DFT results

CaNbO2N (Cc) | r2SCAN+rVV10 | formation energy per atom: -2.6 eV/atom
VCoB3 (Cmcm) | a learned potential, at 300 K with vibrations, on a structure that the potential relaxed and DFT didn't | MLIP atomic volume at room temperature with phonon contributions: 7.84 Å^3/atom; vs measured: volume = 7.95 Å³/atom (diffraction)
Ba2Cs2SeSn (R-3m, rhombohedral) | HSE06 hybrid DFT | calculated Eg (direct): 0.98 eV
Br2F2Nb (Immm, orthorhombic) | r2SCAN+D4 | V/N: 22 Å^3/atom
MoNiP2 (P6_3/mmc, hexagonal) | PBEsol, Reuss's bound at 300 K | Reuss-averaged bulk modulus at room temperature (PBEsol): 202.7 GPa
ThCr2Si2-type Co2ScSi2, element: Sc | r2SCAN+rVV10, harmonic | r2SCAN wavenumber of the lowest Γ-point optical phonon (negative when imaginary): 198 cm-1 | max. phonon frequency at q = 0 (r2SCAN, without NAC): 497 cm-1 | r2SCAN frequency of the softest cell-doubling mode (imaginary shown as negative): 120 cm-1 | largest imaginary phonon frequency (r2SCAN, given as negative, 0 if none): 0 cm-1 | maximum phonon wavenumber at the r2SCAN level: 497 cm-1 | mean phonon wavenumber at the r²SCAN level: 287 cm-1
B2 ClTl | DD-r2SCANH with spin-orbit coupling | calculated Eg: 2.8 eV; vs measured: band gap = 3.22 eV (indirect)
NaGeAs (P63mc) | r2SCAN+rVV10 | density: 4.09 g/cm3 | cohesive energy: 3.10 eV/atom
GeLaOZn (P4/nmm, tetragonal) | isotropic Eliashberg theory in PBEsol | superconducting critical temperature Tc from the isotropic Eliashberg equations: 1.8 K
HgInMg (I4mm, tetragonal) | r2SCAN meta-GGA | spectral bandwidth of optical hyperbolicity: 0.00 eV | C*: 2 | CIELAB L*: 92 | a* value: -1 | colour coordinate b*: -2 | lowest plasma energy Ep over electric-field directions: 7.32 eV
Br5Cs3HK (P-62m, hexagonal) | r2SCAN+rVV10 | formation energy per atom: -1.7 eV/atom
AcPtSn (P-62m, hexagonal) | r2SCAN meta-GGA | density: 11.62 g/cm3 | ΔE vs. competing phases: -31 meV/atom | cohesive energy: 5.24 eV/atom | DOS at EF: 0.28 per eV per atom
HTi (P6_3/mmc, hexagonal) | r2SCAN meta-GGA (remark: the magnetic order is undecided) | largest atom-resolved magnetic moment: 0.29 μ_B | saturation magnetisation μ_0M_s: 0.32 T | magnitude of the spin polarization at the Fermi level: 10 % | energy gain of the FM state over the most stable alternative spin configuration: 2 meV per magnetic atom
BiRhS (P2_13, cubic) | r2SCAN, of the electrons alone | refractive index n: 4.971 | linear birefringence: 0.000
CdInMg2 (P4/mmm, tetragonal) | r2SCAN meta-GGA | density: 5.22 g/cm3 | ΔE vs. competing phases: 14 meV/atom | DOS at EF: 0.36 per eV per atom
I2Sc2Se (P-3m1, trigonal) | r2SCAN meta-GGA | magnetic moment: 0.0 μB per atom
Li3Sb2Sc (P-3m1, trigonal) | r2SCAN meta-GGA | density: 4.33 g/cm3 | ΔE vs. competing phases: 11 meV/atom | cohesive energy: 3.16 eV/atom | DOS at EF: 0.06 per eV per atom
CaPd5 (P6/mmm, hexagonal) | r2SCAN meta-GGA | V/N: 18 Å^3/atom; vs measured: volume = 16.15 Å³/atom (diffraction)
C2Cs2N7Na3 (Fmm2, orthorhombic) | r2SCAN, of the electrons alone, at long wavelengths | refractive index n: 1.692 | linear birefringence: 0.051
NbO4Pm (C2/c, monoclinic) | HSE06 hybrid DFT (remark: 4f levels left out) | calculated Eg (direct): 5.35 eV
CoLiNbSe4 (P3m1, trigonal) | r2SCAN meta-GGA | calculated Eg: 0.0 eV
HfN2SeZr (P-3m1, trigonal), temperature: 300 | Boltzmann equation in PET-MAD, on a structure that the potential relaxed and DFT didn't | MLIP-BTE fraction of phonon thermal conductivity arising from intermode tunneling at room temperature: 2 % | four-phonon scattering rate normalized to the total rate for heat-carrying phonons at room temperature (BTE with MLP force constants): 9 % | phonon MFP at 50% of cumulative κL at room temperature from the Boltzmann transport equation with an MLIP: 20.0 nm
Al2H3V6 (R32, rhombohedral) | r2SCAN meta-GGA | density: 5.14 g/cm3 | cohesive energy: 4.10 eV/atom | DOS at EF: 0.68 per eV per atom
Ag2CuRbTe2 (C2/m, monoclinic) | r2SCAN+rVV10 | formation energy per atom: -0.4 eV/atom